DFT results

orthorhombic SnCu2Ag (Amm2, no. 38) (-1.5% equibiaxial strain in (100)) was studied in GGA-PBEsol, where its a equals 4.442 Å, its unit-cell parameter b equals 5.575 Å, its c-axis lattice parameter equals 9.801 Å, its theoretical density equals 9.678 g/cm3, its mean NN distance equals 2.686 Å and its minimum distance from Cu to its nearest neighbors equals 2.610 Å.

Within GGA-PBE, orthorhombic PdPtSi2 (Pmc21, no. 26) (-3% equibiaxial strain in (001)) is found to have an a of 3.452 Å, a unit-cell parameter b of 5.916 Å, a c-axis lattice parameter of 5.827 Å, a theoretical density of 9.984 g/cm3, a mean NN distance of 2.440 Å and a minimum distance from Pt to its nearest neighbors of 2.439 Å.

TaW2MoN4 (P3m1) was studied in GGA-PBEsol, where its a equals 2.968 Å, its c-axis lattice parameter equals 12.49 Å, its theoretical density equals 12.21 g/cm3, its mean NN distance equals 1.973 Å, its minimum distance from W to its nearest neighbors equals 1.955 Å and its maximum distance from W to its first-shell neighbors equals 2.083 Å.

Within r²SCAN, PdAuSn8 (C222) (+1.5% biaxial strain in the (100) plane) is found to have an a of 6.412 Å, a unit-cell parameter b of 12.02 Å, a c-axis lattice parameter of 6.554 Å, a theoretical density of 8.239 g/cm3, a mean NN distance of 2.828 Å and a minimum distance from Pd to its nearest neighbors of 2.803 Å.

Within GGA-PBEsol, tetragonal GeBiSbSe4 (I-4m2, no. 119) is found to have an a of 5.713 Å, a c-axis lattice parameter of 11.17 Å, a theoretical density of 6.551 g/cm3, a mean NN distance of 2.810 Å, a minimum distance from Ge to its nearest neighbors of 2.755 Å and a maximum distance from Ge to its first-shell neighbors of 2.859 Å.

Within GGA-PBE, monoclinic NiCo3Sb2As6 (P2/m, no. 10) is found to have an a of 5.051 Å, a unit-cell parameter b of 3.390 Å, a c-axis lattice parameter of 12.07 Å and a lattice parameter β (conventional cell) of 91.20 degrees.

Within GGA-PBE, hexagonal SnCo3Tm2 (P63/mmc, no. 194) is found to have an a of 5.339 Å and a c-axis lattice parameter of 8.225 Å.

Within GGA-PBE, rhombohedral ordered ZnS0.5Se0.5 (R3m, no. 160) (pressurized to 3 GPa) is found to have an a of 3.896 Å, a c-axis lattice parameter of 19.11 Å, a theoretical density of 4.796 g/cm3 and a mean NN distance of 2.356 Å.

Within LDA, tetragonal TiH (titanium monohydride) (P42/mmc, no. 131) (pressurized to 10 GPa) is found to have an a of 2.816 Å, a c-axis lattice parameter of 4.475 Å, a theoretical density of 4.575 g/cm3 and a mean NN distance of 1.798 Å.

cubic Ga2PdLi (Fm-3m, no. 225) (pressurized to 15 GPa) was studied in r²SCAN, where its a equals 5.877 Å, its theoretical density equals 8.273 g/cm3, its mean NN distance equals 2.545 Å, its minimum distance from Pd to its nearest neighbors equals 2.545 Å, its maximum distance from Pd to its first-shell neighbors equals 2.545 Å and its (V − V0)/V0 equals -10.92 %. Experiment gives Ga2PdLi (Fm-3m) at ambient pressure a = 6.055 Å (diffraction).

Within GGA-PBEsol, LaRu3As2 (P6/mmm) (+1.6% biaxial strain in the (0001) plane) is found to have an a of 5.745 Å, a c-axis lattice parameter of 3.655 Å, a theoretical density of 9.410 g/cm3, a mean NN distance of 2.609 Å, a minimum distance from La to its nearest neighbors of 3.317 Å and a maximum distance from La to its first-shell neighbors of 3.655 Å.

monoclinic ordered Ga0.75Al0.25As0.75Sb0.25 (Cm, no. 8) was studied in r²SCAN, where its a equals 13.58 Å, its unit-cell parameter b equals 4.094 Å, its c-axis lattice parameter equals 7.091 Å, its theoretical density equals 4.984 g/cm3, its mean NN distance equals 2.475 Å and its lattice parameter β (conventional cell) equals 100.0 degrees.

tetragonal Ga2PbTe4 (I-4m2, no. 119) (pressurized to 3 GPa) was studied in GGA-PBEsol, where its a equals 5.851 Å, its c-axis lattice parameter equals 11.34 Å, its theoretical density equals 7.332 g/cm3, its mean NN distance equals 2.751 Å and its average distance from the Ga site to its 6 nearest neighbors equals 2.859 Å.

SiGe (Cm) was studied in GGA-PBE, where its a equals 13.16 Å, its unit-cell parameter b equals 3.969 Å, its c-axis lattice parameter equals 9.714 Å, its theoretical density equals 3.786 g/cm3, its mean NN distance equals 2.405 Å and its lattice parameter β (conventional cell) equals 119.5 degrees.

trigonal Ni4PdCo5 (P3m1, no. 156) (-1.5% equibiaxial strain in (0001)) was studied in GGA-PBEsol, where its a equals 2.465 Å, its c-axis lattice parameter equals 20.29 Å, its theoretical density equals 9.888 g/cm3, its mean NN distance equals 2.432 Å, its minimum distance from Ni to its nearest neighbors equals 2.423 Å and its maximum distance from Ni to its first-shell neighbors equals 2.655 Å.

monoclinic AlGa3In2N6 (Cm, no. 8) was studied in GGA-PBEsol, where its a equals 17.16 Å, its unit-cell parameter b equals 3.276 Å, its c-axis lattice parameter equals 5.672 Å, its theoretical density equals 6.068 g/cm3, its mean NN distance equals 1.950 Å and its lattice parameter β (conventional cell) equals 109.3 degrees.

orthorhombic AlCuNBr (I212121, no. 24) (-1.6% equibiaxial strain in (001)) was studied in GGA-PBEsol, where its a equals 4.759 Å, its unit-cell parameter b equals 4.815 Å, its c-axis lattice parameter equals 11.12 Å, its theoretical density equals 4.805 g/cm3, its mean NN distance equals 2.005 Å and its minimum distance from N to its nearest neighbors equals 1.820 Å.

hexagonal TaSiC2 (P63mc, no. 186) was studied in GGA-PBE, where its a equals 3.224 Å, its c-axis lattice parameter equals 11.06 Å, its theoretical density equals 7.772 g/cm3 and its mean NN distance equals 1.970 Å.

monoclinic CrPdBa3O6 (C2/c, no. 15) was studied in PBE+U, where its a equals 9.752 Å, its unit-cell parameter b equals 10.27 Å, its c-axis lattice parameter equals 7.066 Å and its lattice parameter β (conventional cell) equals 93.50 degrees.

CoAgAl2 (P4/mmm) (+1% uniaxial strain along [001]) was studied in GGA-PBEsol, where its a equals 2.840 Å, its c-axis lattice parameter equals 6.765 Å, its theoretical density equals 6.719 g/cm3, its mean NN distance equals 2.542 Å, its minimum distance from Ag to its nearest neighbors equals 2.821 Å and its maximum distance from Ag to its first-shell neighbors equals 2.840 Å.

hexagonal Co3Sr4F14 (P-62m, no. 189) was studied in PBE+U, where its a equals 6.944 Å and its c-axis lattice parameter equals 7.139 Å.

Within r²SCAN, orthorhombic WCoP (Pnma, no. 62) is found to have an a of 5.757 Å, a unit-cell parameter b of 3.729 Å, a c-axis lattice parameter of 6.686 Å, a theoretical density of 12.67 g/cm3, a mean NN distance of 2.232 Å and a minimum distance from Co to its nearest neighbors of 2.168 Å.

Sn2S3Se (Cm) was studied in PBE+D3(BJ), where its a equals 24.40 Å, its unit-cell parameter b equals 3.711 Å, its c-axis lattice parameter equals 6.421 Å, its theoretical density equals 4.886 g/cm3 and its mean NN distance equals 2.610 Å.

tetragonal MoTiSr3O7 (I4mm, no. 107) was studied in GGA-PBE, where its a equals 3.939 Å, its c-axis lattice parameter equals 20.77 Å, its theoretical density equals 5.346 g/cm3, its mean NN distance equals 2.129 Å, its minimum distance from O to its nearest neighbors equals 1.969 Å and its maximum distance from O to its first-shell neighbors equals 2.088 Å.

monoclinic InAlSc4N6 (Pm, no. 6) was studied in GGA-PBEsol, where its a equals 5.417 Å, its unit-cell parameter b equals 3.150 Å, its c-axis lattice parameter equals 7.699 Å, its theoretical density equals 5.127 g/cm3, its mean NN distance equals 2.185 Å and its lattice parameter β (conventional cell) equals 90.53 degrees.

orthorhombic ordered Hf0.5Zr0.25Ti0.25O2 (C222, no. 21) (+4.5% equibiaxial strain in (001)) was studied in GGA-PBEsol, where its a equals 5.802 Å, its unit-cell parameter b equals 10.78 Å, its c-axis lattice parameter equals 5.254 Å, its theoretical density equals 6.306 g/cm3, its mean NN distance equals 2.011 Å and its minimum distance from Ti to its nearest neighbors equals 1.961 Å.

Within GGA-PBE, hexagonal ordered In0.75Ga0.25N (P63mc, no. 186) is found to have an a of 6.978 Å, a c-axis lattice parameter of 5.656 Å, a theoretical density of 6.547 g/cm3 and a mean NN distance of 2.049 Å.

Na2CoSnO4 (C2/m) (+2% biaxial strain in the (001) plane) was studied in r²SCAN, where its a equals 11.03 Å, its unit-cell parameter b equals 3.175 Å, its c-axis lattice parameter equals 5.402 Å, its theoretical density equals 5.133 g/cm3, its mean NN distance equals 2.160 Å and its minimum distance from Co to its nearest neighbors equals 2.147 Å.

Within r²SCAN, In2AlP3 (Imm2) is found to have an a of 4.065 Å, a unit-cell parameter b of 12.20 Å, a c-axis lattice parameter of 5.756 Å, a theoretical density of 4.067 g/cm3 and a mean NN distance of 2.428 Å.

Within r²SCAN, MnP-type nickel monosilicide (Pnma, no. 62) (pressurized to 4 GPa) is found to have an a of 5.089 Å, a unit-cell parameter b of 3.322 Å, a c-axis lattice parameter of 5.510 Å, a theoretical density of 6.188 g/cm3, a mean NN distance of 2.253 Å and a minimum distance from Si to its nearest neighbors of 2.253 Å. When NiSi (Pnma) is measured, a = 5.182, b = 3.334, c = 5.619 Å (powder X-ray diffraction, on the paper's own axes). When NiSi (Pnma) at ambient pressure is measured, the density is 5.92 g/cm³.

Within GGA-PBEsol, tetragonal InPdAu2 (P4/mmm, no. 123) (-3% equibiaxial strain in (001)) is found to have an a of 3.951 Å, a c-axis lattice parameter of 4.322 Å, a theoretical density of 15.14 g/cm3, a mean NN distance of 2.793 Å, a minimum distance from In to its nearest neighbors of 2.793 Å and a maximum distance from In to its first-shell neighbors of 2.928 Å.

Within GGA-PBE, t-tellurium is found to have an a of 4.510 Å, a c-axis lattice parameter of 5.961 Å, a theoretical density of 6.054 g/cm3, a mean NN distance of 2.893 Å, a minimum distance from Te to its nearest neighbors of 2.893 Å and a maximum distance from Te to its first-shell neighbors of 3.505 Å. When it is measured, a = 4.45, c = 5.91 Å (hexagonal (trigonal symmetry)) and the density is 6.24 g/cm³ (hexagonal (trigonal symmetry), 298 K).